GFN1-xTB (tight binding) gives Ti₆SeO₅ [P-62m, no. 189] (-1% biaxial strain in the (10-10) plane) a volume of 11.4 Å³ per atom.
WC gives ordered CdS₀.₂Se₀.₆Te₀.₂ [R3m, no. 160] (at 4 GPa) a volume of 27.0 Å³ per atom.
EAM (force field) predicts that CoNi₂Pt₃Cu₆ [C2/m, no. 12] has a bulk modulus of 154 GPa.
HISS gives TaCoRh₂ [P4/mmm, no. 123] a calculated band gap of 0.00 eV.
TASK predicts that ordered NaScS₁.₅Te₀.₅ [C2, no. 5] has a mean electron mass of 1.95 electron masses.
DFT-LDA predicts that ordered PbSbO₂Br₀.₅Cl₀.₅ [Amm2, no. 38] has an energy of formation of -1.40 eV per atom.
HSE12s gives ZrIr2Zn [P4/mmm] a density of states within about 0.2 eV of the Fermi level of 0.157 states/eV per atom and a mean Fermi velocity of 5.632 10⁵ m/s.
vdW-DF-C09 gives AsSeCl [P3m1] a volume of 23.2 Å³ per atom.
HSE06 hybrid DFT gives BaZnGa₃ [I4mm, no. 107] a volume of 22.5 Å³ per atom.
rSCAN predicts that MnP-type NiSi (+2% biaxial strain in the (100) plane) has a density of states within about 0.2 eV of the Fermi level of 0.261 states/eV per atom.
HSEsol predicts that Ta₃Cr₂ [I4/mmm, no. 139] has a lowest optical phonon at the zone centre (negative if imaginary) of -59.92 cm⁻¹.
r2SCAN meta-GGA predicts that chalcopyrite ZnSnN₂ (at 2.5 GPa) has a lowest optical phonon at the zone centre (negative if imaginary) of 141.1 cm⁻¹.
r²SCAN+D3(BJ) predicts that MgGeO₃ ilmenite has a volume of 9.6 Å³ per atom. In the lab, it shows a volume of 9.67 Å³/atom (diffraction).
Stillinger-Weber (force field) gives HgS [P63mc] a lowest optical phonon at the zone centre (negative if imaginary) of 20.36 cm⁻¹.
DFT-LDA gives ZrMo₃Ga₂C₂ [P3m1, no. 156] (remark: doubtful: it includes the strain energy of another functional's geometry) an energy of formation of -0.36 eV per atom.
HSE06 hybrid DFT predicts that Pb₂GeS₂Se [I4/mmm, no. 139] has a calculated band gap of 0.83 eV.
mBEEF gives LaZr₅Al₄ [P4/mmm, no. 123] (remark: doubtful: it includes the strain energy of another functional's geometry) an energy of formation of -0.35 eV per atom.
r2SCAN meta-GGA predicts that CsCuS [Cmcm, no. 63] (-1.2% uniaxial strain along [010]) (remark: without LO-TO splitting) has a top optical phonon of 424 cm⁻¹.
r²SCAN+rVV10 gives CaPt₃Al₂ [P6/mmm, no. 191] a density of states within about 0.4 eV of the Fermi level of 0.278 states/eV per atom.
r2SCAN meta-GGA gives ordered Li₃As₀.₅Sb₀.₅ [P-6m2, no. 187] a mean electron mass of 0.29 electron masses.
r2SCAN meta-GGA gives ordered LaW₂Si₀.₅Ge₁.₅C [I4mm, no. 107] (-0.8% uniaxial strain along [110]) a lowest optical phonon at the zone centre (negative if imaginary) of 68.80 cm⁻¹.
rVV10 predicts that MnPbSeTe [P4mm, no. 99] (remark: not the ground state) has a volume of 29.6 Å³ per atom.
HSE06 hybrid DFT gives ScRhPt2 [P4/mmm] (-2% uniaxial strain along [100]) a volume of 15.2 Å³ per atom.
MACE-MPA-0 (machine-learned potential) predicts that Lu₃O₄Br [P4/mmm, no. 123] (remark: doubtful: the cell is unstable against strain in DFT) has an elastic constant C11 of 206.3 GPa, an elastic constant C12 of 68.88 GPa, an elastic constant C13 of 29.79 GPa, an elastic constant C33 of 158.8 GPa and an elastic constant C44 of -28.96 GPa.